Computed values

According to r2SCAN, CsLaIn2Br6 in R3 has a calculated max. energy gap near E$_F$ of 2.978 eV and a calculated gap between the highest occupied and lowest unoccupied levels of 2.978 eV.

At the HSE06 level, a Sn$_{\mathrm{Ge}}$ center in KGeH$_3$ in P2$_1$/m (1 out of 6) shows a calculated max. energy gap near E$_F$ of 3.088 eV and a calculated gap between the highest occupied and lowest unoccupied levels of 3.088 eV.

According to rev-vdW-DF2, an O$_{\mathrm{i}}^{×}$ center in Ge$_3$SiO$_8$ in C2 (periodic cell with 24 atoms) has a calculated max. energy gap near E$_F$ of 2.999 eV and a calculated gap between the highest occupied and lowest unoccupied levels of 2.999 eV.

At the HSE06 level, a Te$_{\mathrm{In}}$ center in chalcopyrite CuInS$_2$ (1 out of 8) (remark: doubtful: the run may have ended in a false, metastable or unconverged electronic or spin state) shows a calculated max. energy gap near E$_F$ of 0.603 eV, a calculated gap between the highest occupied and lowest unoccupied levels of 0.000 eV, a total spin moment m$_s$ of the cell of 0.000 Bohr magnetons and a largest on-site spin moment of 0.000 Bohr magnetons. Measurements on undoped CuInS2 (chalcopyrite, I-42d) find a band gap of 1.53 eV (single crystal, 300 K, spectroscopic ellipsometry).

According to DSH+SOC, GaBP$_2$ in Pmc2$_1$ has a calculated max. energy gap near E$_F$ of 1.011 eV and a calculated gap between the highest occupied and lowest unoccupied levels of 1.011 eV.

At the r2SCAN level, a v$_{\mathrm{Cl}}^{×}$ center in TlO$_3$Cl in R3m (periodic cell with 35 atoms) (remark: doubtful: the cell's symmetry or starting geometry may have kept it from a lower structure) shows a calculated max. energy gap near E$_F$ of 1.566 eV and a calculated gap between the highest occupied and lowest unoccupied levels of 1.566 eV.

According to HISS, a Cu$_{\mathrm{Ta}}$ center in orthorhombic LaTaO$_4$ (1 out of 4) has a calculated max. energy gap near E$_F$ of 3.481 eV and a calculated gap between the highest occupied and lowest unoccupied levels of 1.857 eV.

According to mBEEF, a Be$_{\mathrm{B}}$ center (site 1 of 4) in B$_3$Si in Imma (1 out of 48) has a calculated max. energy gap near E$_F$ of 1.013 eV and a calculated gap between the highest occupied and lowest unoccupied levels of 0.036 eV. Experimentally, undoped B3Si (Imma) has a band gap of 2.0 eV (diffuse reflectance).

At the HSE06 level, Te substituting for S (site 1 of 2) in Cu2CdSiS3Se in Cm (1 in 12) shows a calculated max. energy gap near E$_F$ of 1.777 eV and a calculated gap between the highest occupied and lowest unoccupied levels of 1.777 eV.

At the HSE06 level, rhombohedral BiAlO$_3$ shows a calculated max. energy gap near E$_F$ of 4.090 eV and a calculated gap between the highest occupied and lowest unoccupied levels of 4.090 eV.

According to HSE06, a neutral Te vacancy (site 2 of 2) in Hg4SeTe3 in Pmn21 (32-atom cell) has a calculated max. energy gap near E$_F$ of 0.586 eV and a calculated gap between the highest occupied and lowest unoccupied levels of 0.586 eV.

At the HSE06 level, CaWO4 in I41/a shows a calculated max. energy gap near E$_F$ of 5.829 eV and a calculated gap between the highest occupied and lowest unoccupied levels of 5.829 eV.

At the HSE06 level, a Hg$_{\mathrm{Cd}}$ center in orthorhombic Cu$_2$CdGeS$_4$ (x_Hg = 25%) shows a calculated max. energy gap near E$_F$ of 1.565 eV and a calculated gap between the highest occupied and lowest unoccupied levels of 1.565 eV. Experiment gives undoped Cu2CdGeS4 (orthorhombic wurtzite-like, Pmn21) a band gap of 2.05 eV (quoted from earlier experiment).

According to HISS, a Hf$_{\mathrm{Ti}}$ center in Rb$_2$Cu$_2$TiS$_4$ in P4$_2$/mcm (1 out of 4) has a calculated max. energy gap near E$_F$ of 3.095 eV and a calculated gap between the highest occupied and lowest unoccupied levels of 3.095 eV. Experiment gives undoped Rb2Cu2TiS4 (P42/mcm) a band gap of 2.19 eV (optical absorption).

According to PBEsol, famatinite-type InGa$_3$P$_4$ has a calculated max. energy gap near E$_F$ of 1.320 eV and a calculated gap between the highest occupied and lowest unoccupied levels of 1.320 eV.

According to PBE0-1/3, a Te$_{\mathrm{S}}$ center (site 2 of 4) in HfTiS$_2$Se$_2$ in P3m1 (1 out of 12) has a calculated max. energy gap near E$_F$ of 1.666 eV and a calculated gap between the highest occupied and lowest unoccupied levels of 1.666 eV.